First-principles data

r2SCAN run on YTeF [R3̄m] (remark: without LO-TO splitting) finished: ω_max(Γ) = 414 cm^-1
HSE06 run on PbBaBO₃Br [P3], (0001)-plane biaxial strain: +2.4% finished: calculated minimum vertical band gap = 5.218 eV
N12 run on CrBa₂SbO₆ [Fm3̄m] finished: lowest ω_opt(Γ) (< 0 if imaginary) = 108.2 cm^-1
r2SCAN+D3(BJ) run on ZrSe₂Br₂ [C2/m] finished: V/N = 27.6 A^3/atom
MACE-MPA-0+D3(BJ) (machine-learned potential) run on Cu₂GeO₃ [Cc] finished: lowest ω_opt(Γ) (< 0 if imaginary) = 57.69 cm^-1
r2SCAN+D3(BJ)-ATM run on WAl₂O₆ [P3̄1m] finished: V/N = 9.3 A^3/atom
PBEsol run on NbTaSnS₆ [Cm] finished: V/N = 23.5 A^3/atom
LDA run on NiCoB₂ [Amm2] finished: calculated VBM–CBM gap = 0.00 eV
r2SCAN+rVV10 run on LaScPt2Ga2 [P-3m1] finished: density of states within about 0.2 eV of the Fermi energy = 0.585 states/eV per atom
GW (G₀W₀@r2SCAN) run on MgGeO3 [R32] finished: calculated minimum vertical band gap = 5.845 eV [experimental value: MgGeO3 (Pbca): optical gap 5.68 eV (polycrystal, 295 K, diffuse reflectance)]
PET-MAD-S 1.6 (machine-learned potential) run on BeZnSi2Sb4 [I-4] finished: polycrystalline shear modulus in the Voigt-Reuss-Hill approximation = 34.69 GPa, E_VRH = 87.01 GPa, elastic stiffness constant C11 = 89.69 GPa, elastic stiffness constant C12 = 43.23 GPa, elastic stiffness constant C13 = 43.20 GPa, elastic stiffness constant C33 = 92.40 GPa
r2SCAN+SOC run on GaCuBeSe₃ [Cm] (remark: doubtful) finished: directional harmonic mean hole mass ⟨1/m_h*⟩⁻¹ = 0.396 mₑ
LDA run on Ca₂SCl₂ [P3̄m1] finished: ΔH_f = -2.51 eV per atom
HSE06 run on Cd₃MgSeTe₃ [Pm] finished: V/N = 33.2 A^3/atom
PET-MAD-S 1.6+D3(BJ) (machine-learned potential) run on delafossite YCuO2 [R-3m], -1% uniaxial strain along [11-20] finished: V/N = 15.1 A^3/atom
HSE06 run on Ni₄PdW [F4̄3m] finished: V/N = 11.7 A^3/atom
PET-MAD-S 1.6+D3(BJ) (machine-learned potential) run on InScS₂ [R3̄m] finished: elastic stiffness constant C44 = 23.80 GPa, ν_VRH = 0.268, longitudinal wave speed c_L in a polycrystal = 4.713 km s⁻¹, polycrystalline transverse sound velocity = 2.655 km s⁻¹, θ_D from elastic constants = 311.8 K
SevenNet-l3i5 (machine-learned potential) run on ScAlRh2 [Fm-3m] finished: V/N = 15.2 A^3/atom
PET-OMat-S (machine-learned potential) run on NiP2O6 [C2/m] (remark: without LO-TO splitting) finished: ω_max(Γ) = 1217 cm^-1
LDA run on CdRu₂Hf [P4/mmm] finished: V/N = 15.6 A^3/atom
optB86b-vdW run on In₄AgSb [C2/m] (remark: doubtful: it includes the strain energy of another functional's geometry) finished: ΔH_f = 0.08 eV per atom
PET-MAD-S 1.6 (machine-learned potential) run on CoB₂ [P6₃/mmc], keeping the RuB₂ lattice finished: lowest ω_opt(Γ) (< 0 if imaginary) = 75.38 cm^-1
AM05 run on Ni₂V₂CaBaSb₄ [C222] (remark: doubtful: it includes the strain energy of another functional's geometry) finished: energy relative to the composition-weighted average of BaVNiSb₂ and CaVNiSb₂ in their I4̄m2 forms = 16.38 meV per atom
r2SCAN run on ScSi2 [Cmcm] finished: density of states within about 0.2 eV of the Fermi energy = 0.356 states/eV per atom
SOGGA11 run on wurtzite BP, -2.4% axial strain in the [0001] direction finished: V/N = 11.2 A^3/atom [experimental value: unstrained BP (F-43m): volume 11.77 Å³/atom (diffraction)]
rVV10 run on Zr₂S₃Te [P3m1], (0001)-plane biaxial strain: +1% finished: V/N = 25.4 A^3/atom
HSE06 run on ZrHfSr₂O₆ [I4/m] finished: calculated VBM–CBM gap = 5.44 eV
PBEsol run on Ga₂GeSe [I4̄2d], under 4 GPa finished: V/N = 22.2 A^3/atom
DD-RSH-CAM run on V₂MgO₆ [C2/m] finished: calculated VBM–CBM gap = 5.78 eV
vdW-DF-cx run on Cu₃Mg₂As [R3̄m] finished: ΔH_f = -0.16 eV per atom
PBEsol run on GaAlK₂Se₄ [I4̄] finished: ΔH_f = -0.99 eV per atom
HISS+SOC run on AlBNSb [Pmm2] finished: V/N = 14.1 A^3/atom